Calculated properties

Formula	Space group	Case	Method	Remark	Result	expt.
W3S2	I4/mmm, tetragonal	fixed Nb3S2 cell	optB88-vdW	-	density of states N(E) averaged over approximately EF ± 0.2 eV 0.888 states/eV per atom	-
Cs2PdIClBr2	Pm, monoclinic	-	RS-DDH	-	computed bandgap energy 4.06 eV	-
Hf3NbO8	Cmmm	+2% uniaxial strain along [001]	DFT-PBEsol	-	cell volume per atom 10.6 Å^3/atom	-
TiSnPtSe6	P3m1	-	rev-vdW-DF2	-	reflectance at 589 nm 46.25 %; optical constant n at 589 nm 3.492; absorption index k at 589 nm 2.410; optical constant n at 193 nm 1.366; absorption index k at 193 nm 2.121	-
MnIrCoSn	F-43m, cubic	-	MACE-MPA-0 (machine-learned potential)	-	frequency of the lowest Γ-point optical mode (negative values denote imaginary frequencies) 149.8 cm-1	-
VGe2	I4/mmm, tetragonal	-	OFR2	-	enthalpy of formation -0.10 eV per atom	-
C4HAs5	P21/c	-	rVV10	-	me* 0.98 m_0	-
Sr2OTe	P4/nmm	at 4 GPa	DFT-HSE06	-	computed bandgap energy 2.66 eV	-
YCr2Si2	I4/mmm, tetragonal	biaxial ε∥ = -2%, (001) plane	DFT-PBEsol	-	a-axis length 3.782 Å; length of lattice vector c 10.70 Å; ρ 5.406 g/cm³; average nearest-neighbour interatomic distance 2.498 Å; shortest Cr–neighbor distance in the first coordination shell 2.387 Å; longest center-to-vertex distance in the Cr coordination polyhedron 2.387 Å	-
MgIn2SnAs4	Aem2, orthorhombic	-	DFT-PBEsol	-	energy relative to the I-42m ordering 9.401 meV atom⁻¹	-
coesite (SiO2)	C2/c, monoclinic	biaxial ε∥ = +0.8%, (010) plane	non-SCC DFTB (tight binding)	-	cell volume per atom 11.1 Å^3/atom	unstrained SiO2 (C2/c): volume = 11.45 Å³/atom (diffraction)
PtCo4Pd	P3m1	on the lattice of FeCo4Pd	SCAN+rVV10	-	magnetization M 1.31 Bohr magnetons per atom	-
stannite-type Ag2ZnSnS4	-	-	DFT-r2SCAN	-	enthalpy of formation -0.48 eV per atom	-
TaTi2S4Se2	P3m1, trigonal	-	HSE06+D3(BJ)	-	density of states N(E) averaged over approximately EF ± 0.2 eV 0.321 states/eV per atom	-
AgCu2PS4	I-42m, tetragonal	-	N12	-	enthalpy of formation -0.22 eV per atom	-
ZrVN2	P3m1, trigonal	-	DFT-PBEsol	-	cell volume per atom 10.1 Å^3/atom	-
Ag7Au	C2/m, monoclinic	fixed Ag7Cu cell	DFT-HSE06	-	computed bandgap energy 0.00 eV	-
ordered Sn0.5Ge0.5Se0.5Te0.5	R3m, rhombohedral	biaxial ε∥ = +2%, (10-10) plane	MACE-MPA-0 (machine-learned potential)	-	E(ε) − E(0) 2.922 meV atom⁻¹; average in-plane stress (tensile positive) 0.808 GPa	-
CaCuF6	C2/m, monoclinic	-	DFT-r2SCAN	doubtful: it includes the strain energy of another functional's geometry	enthalpy of formation -2.35 eV per atom	-
ordered In0.8Al0.2P0.2Sb0.8	R3m, rhombohedral	-	PET-OMat-S (machine-learned potential)	without LO-TO splitting	highest phonon wavenumber at q = 0 (without LO–TO splitting) 311 cm-1	-
NbCu4	R-3m	-	DFT-r2SCAN	-	density of states N(E) averaged over approximately EF ± 0.2 eV 0.432 states/eV per atom	-
V2Mn4GeSi	P4/mmm	-	PET-OMat-S (machine-learned potential)	-	cell volume per atom 11.8 Å^3/atom	-
Mo6Al7	R-3m	-2% uniaxial strain along [0001]	EAM (force field)	doubtful: it relaxed to a cell whose proportions differ from the given one's by over 8%	E(ε) − E(0) 4.096 meV atom⁻¹; σ_uniaxial (tensile > 0) -3.959 GPa	-
NbC	P-6m2, hexagonal	-	OFR2	-	enthalpy of formation -0.29 eV per atom	NbC (Fm-3m): formation enthalpy = -134.9 kJ/mol (298 K)